Computed values

Within HISS+SOC, TiAgCuFr2Te4 in C222 is found to have an average volume per atom of 35.8 A^3/atom.
Within DFT (LDA), TlO3Cl in R3m is found to have an average volume per atom of 15.4 A^3/atom.
Mg2Al2S2Se3 in P-3m1 (-4.5% uniaxial strain along [1-100]) was studied in HSE06+D3, where its average volume per atom equals 21.5 A^3/atom.
As measured, unstrained TiNiGa (P-62m) has a volume of 14.08 Å³/atom (diffraction). TiNiGa in P-62m (+1% biaxial strain in the (10-10) plane) was studied in r2SCAN+SOC, where its average volume per atom equals 13.8 A^3/atom.
Within MS-PBEl, Rb2YScS4 in P-3m1 is found to have an average volume per atom of 26.7 A^3/atom.
zinc-blende magnesium selenide in F-43m (biaxially strained by -1.5% in the (001) plane) was studied in PET-OMat-S (machine-learned potential), where its average volume per atom equals 26.7 A^3/atom.
Within DFT-r2SCAN, InKRb2I4 in P2/m is found to have an average volume per atom of 47.2 A^3/atom.
Within PET-OMat-S (machine-learned potential), ordered Zr0.5Ti0.5Ni3 in Cmmm is found to have an average volume per atom of 12.5 A^3/atom.
Within DFT-HSE06, Ti4Ta2C3N3 in P3m1 is found to have an average volume per atom of 10.1 A^3/atom.
Within DFT-HSE06, AlGaCdSeS2Te in P1 is found to have an average volume per atom of 26.2 A^3/atom.
Experiment gives unstrained VSe (P63/mmc) a volume of 16.59 Å³/atom (diffraction). VSe in P63/mmc (+2% uniaxial strain along [0001]) was studied in MACE-MPA-0 (machine-learned potential) (remark: not the ground state), where its average volume per atom equals 18.0 A^3/atom.
Ga2In4P3Sb3 in Pmm2 was studied in DFT-r2SCAN, where its average volume per atom equals 28.2 A^3/atom.
CoRuLaB2 in I-4m2 was studied in PET-OMat-S (machine-learned potential), where its average volume per atom equals 14.6 A^3/atom.
In7NAs6 in R3 was studied in r2SCAN+D3(BJ)-ATM, where its average volume per atom equals 25.9 A^3/atom.
Within HSE12, NiIrWV in Pmmm is found to have an average volume per atom of 13.1 A^3/atom.
Within DFT-PBEsol, Cu2Al2S2TeSe in P1 is found to have an average volume per atom of 20.8 A^3/atom.